Calculated properties

When Sn3ZnO4 (Pmm2, #25) (-1.5% biaxial strain in the (001) plane) is calculated with PBE+D3(BJ), the volume is 16.9 Å3/atom.
We ran SCAN on ordered Sn0.2Ge0.8 (R3m, #160) (+2.4% biaxial strain in the (010) plane) and found that its volume is 26.2 Å3/atom.
When PdHgPb4 (I422, #97) is calculated with PBE, the volume is 27.1 Å3/atom.
When h-BN (P63/mmc) is calculated with LDA, the volume is 8.7 Å3/atom. In the lab, BN (P63/mmc) shows a volume of 9.04 Å³/atom (diffraction).